Simulation summary

cuprite Cu2O, [111] axis strained uniaxially by +3% | GW (G₀W₀@PBE) | calculated minimum direct band gap: 1.200 eV; vs measured: unstrained Cu2O (Pn-3m): band gap 2.0 eV (0 K)
Bi2VAsO8 (I-4), +1.6% biaxial strain in the (110) plane | GGA-PBE (remark: doubtful) | shortest V–X distance (X in the first shell): 1.730 Å | largest V–ligand distance in the first coordination shell: 1.763 Å
TiTaW2 (Cmm2) | PET-OMat-S (machine-learned potential) | ΔE_f: -0.01 eV per atom
CsAu3Se2 (P-3m1), (10-10)-plane biaxial strain: -2.25% | GW (G₀W₀@PBE) | calculated minimum direct band gap: 2.055 eV
BaAl2 (P4/nmm) | GGA-PBEsol | mass per unit volume: 3.750 g/cm^3 | nearest-neighbor distance averaged over all atoms: 2.975 Å | length of lattice vector a: 4.616 Å | average of the 4 shortest interatomic distances from the Al site: 2.755 Å
AuAg7 (Pmm2) | EAM (force field) (remark: without LO-TO splitting) | highest optical phonon frequency at Γ: 167 cm-1
Ca2F3Cl (R3m) | r²SCAN (remark: doubtful: it includes the strain energy of another functional's geometry) | ΔE_f: -3.83 eV per atom
CaCo2Ge2 (I4/mmm) | MACE-MPA-0 (machine-learned potential) | ΔE_f: -0.47 eV per atom
MoZrS4 (Cmmm), at 3 GPa | r²SCAN | mean atomic volume: 20.4 Å^3/atom
ordered Ge0.25Si0.75O2 (Pmm2) | GGA-PBEsol | ΔE_f: -2.52 eV per atom
FePS3 (C2/m) | rev-vdW-DF2 (remark: not the ground state) | mean atomic volume: 18.8 Å^3/atom; vs measured: volume 19.73 Å³/atom (diffraction)
ScAlN2 (P3m1), on the lattice of GaAlN2 | GGA-PBEsol | calculated VBM–CBM gap: 2.95 eV
CrMo5N6 (P-3m1) | PET-OMat-S (machine-learned potential) | wavenumber of the lowest-lying optical phonon at the Brillouin zone centre (negative if imaginary): 93.92 cm-1
Ca6PSbCl6 (P4/mmm) | GGA-PBEsol | ΔE_f: -1.98 eV per atom
alpha-Si3N4, [11-20] axis strained uniaxially by +2.4% | GGA-PBE | length of lattice vector a: 7.840 Å | lattice parameter c: 5.653 Å | mass per unit volume: 3.051 g/cm^3 | nearest-neighbor distance averaged over all atoms: 1.750 Å | shortest N–X distance (X in the first shell): 1.738 Å | largest N–ligand distance in the first coordination shell: 1.778 Å; vs measured: unstrained Si3N4 (α, P31c): density 3.18 g/cm³ (x-ray diffraction); unstrained Si3N4 (α, hexagonal, P31c): a = 7.8 Å
W2Mo2S5Se3 (P3m1), +2.4% biaxial strain in the (0001) plane | GFN1-xTB (tight binding) (remark: doubtful: it relaxed to a cell whose proportions differ from the given one's by over 8%) | wavenumber of the lowest-lying optical phonon at the Brillouin zone centre (negative if imaginary): 13.18 cm-1
MnCr2Co (P3m1) | PET-OMat-S (machine-learned potential) | mean atomic volume: 11.2 Å^3/atom
WSe2, 2D form | rSCAN | ionization energy: 5.37 eV
YSc6AlN8 (C2/m) | GGA-PBE | ΔE_f: -1.73 eV per atom
ZnIn2SiO6 (R-3) | SevenNet-l3i5 (machine-learned potential) | mean atomic volume: 10.8 Å^3/atom
ordered Hf0.5Zr0.5S2 (P2/m) | PBE+D3(BJ) (remark: without LO-TO splitting) | highest optical phonon frequency at Γ: 329 cm-1
SnSi5C6 (P3m1), (10-10)-plane biaxial strain: -1.5% | GGA-PBEsol | strain energy per atom: 8.064 meV/atom | average in-plane stress (tensile positive): -7.754 GPa
Mg2TiGeO6 (R3), -2% biaxial strain in the (0001) plane | rigid-ion Morse (force field) | mean atomic volume: 10.0 Å^3/atom
Ag4VFe3O8 (P1) | PBE+U | maximum site-projected spin moment: 4.300 μ_B